{"compound": "VAg3", "space_group": "Pm-3m", "method": "DFT (LDA)", "average volume per atom [A^3/atom]": 15.9}
{"compound": "PbHgSSe", "space_group": "R3m", "method": "rev-vdW-DF2", "enthalpy of formation [eV/atom]": -0.22}
{"compound": "AgCrTe2", "space_group": "#160", "system": "+3% (0001) biaxial strain, out-of-plane dimension fixed", "method": "SevenNet-l3i5 (machine-learned potential)", "lowest Γ-point phonon frequency excluding acoustic modes (imaginary reported as negative) [cm-1]": 50.11}
{"compound": "tetragonal strontium carbide", "space_group": "#139", "method": "PET-OMat-S (machine-learned potential)", "remark": "without LO-TO splitting", "ω_max(Γ) [cm-1]": 1851, "experimental value": "highest zone-centre phonon 1850 cm⁻¹ (powder)"}
{"compound": "YGaN2", "space_group": "P-4m2", "method": "DFT-PBE", "lowest Γ-point phonon frequency excluding acoustic modes (imaginary reported as negative) [cm-1]": 159.7, "orientationally averaged electronic relative permittivity εr,∞": 7.133}
{"compound": "β-NaS", "space_group": "P63/mmc", "method": "GW (G0W0@PBE)", "theoretical minimum direct band gap [eV]": 2.957}
{"compound": "LaLiO6Ta2", "space_group": "#123", "method": "SevenNet-l3i5 (machine-learned potential)", "C44 [GPa]": 19.26}
{"compound": "cadmium telluride (CdTe)", "system": "biaxial ε∥ = +0.5%, (110) plane", "method": "DFT-PBE", "remark": "without LO-TO splitting", "ω_max(Γ) [cm-1]": 135, "experimental value": "unstrained CdTe (F-43m): highest zone-centre phonon 141 cm⁻¹ (Raman scattering)"}
{"compound": "Si3Sn3V10", "space_group": "#189", "system": "biaxial ε∥ = -3.6%, (10-10) plane", "method": "SCAN", "average DOS within approximately ±0.4 eV of the Fermi level [states/eV per atom]": 0.686}
{"compound": "Ba2NbO6Sn", "space_group": "#25", "method": "MACE-MPA-0 (machine-learned potential)", "remark": "doubtful", "average volume per atom [A^3/atom]": 14.8}
{"compound": "WB4", "space_group": "Immm", "system": "+1.5% biaxial strain in the (001) plane", "method": "DFT-PBEsol", "remark": "without LO-TO splitting", "ω_max(Γ) [cm-1]": 863}
{"compound": "Al2RuTiW", "space_group": "#107", "method": "DFT-r2SCAN", "average volume per atom [A^3/atom]": 14.8}
{"compound": "HfWTi2Si4", "space_group": "Pm", "method": "DFT-PBEsol", "average volume per atom [A^3/atom]": 14.9}
{"compound": "As4Fe4KSr", "space_group": "#12", "system": "+0.5% strain applied along the [001] axis", "method": "DFT-PBEsol", "average volume per atom [A^3/atom]": 18.1}
{"compound": "Ga2TeSe", "space_group": "P-6m2", "system": "P-6m2 order with 30% unlike pairs", "method": "SevenNet-l3i5+D3(BJ) (machine-learned potential)", "average volume per atom [A^3/atom]": 27.8}
{"compound": "In4Ga3AlN8", "space_group": "Pm", "system": "+4.5% shear strain between [001] and [010]", "method": "AM05", "harmonic mean of the directional hole effective masses [m₀]": 0.236, "strain energy Es [meV atom⁻¹]": 4.925, "shear stress component [GPa]": 2.608}
{"compound": "GeSi3", "space_group": "#160", "system": "biaxial ε∥ = +1.5%, (0001) plane", "method": "HSE06@PBE", "theoretical minimum direct band gap [eV]": 1.268}
{"compound": "Cl5Cs2ISn", "space_group": "#107", "method": "DFT-PBE", "average volume per atom [A^3/atom]": 37.2}
{"compound": "LaLuO8Ta2", "space_group": "#5", "method": "HSE06@PBE", "theoretical minimum direct band gap [eV]": 6.056}
{"compound": "W6AlSiC4", "space_group": "P-6m2", "method": "DFT-PBEsol", "average DOS within approximately ±0.4 eV of the Fermi level [states/eV per atom]": 0.608}
{"compound": "CdS6Zn5", "space_group": "#156", "method": "PBE0", "theoretical band gap [eV]": 3.38}
{"compound": "HfO8SiTi2", "space_group": "#6", "system": "+1.5% strain applied along the [010] axis", "method": "DFT (LDA)", "strain energy Es [meV atom⁻¹]": 2.605, "uniaxial stress σ (positive in tension) [GPa]": 5.543}
{"compound": "antifluorite magnesium germanide", "system": "in the Mg2Si lattice", "method": "PBE+D3(BJ)", "remark": "without LO-TO splitting", "ω_max(Γ) [cm-1]": 272}
{"compound": "skutterudite CeP12Ru4", "method": "DFT (LDA)", "remark": "doubtful: the gap is so narrow that the bands may be crossed or inverted", "theoretical band gap [eV]": 0.13, "experimental value": "band gap 0.08 eV (filled skutterudite, NMR)"}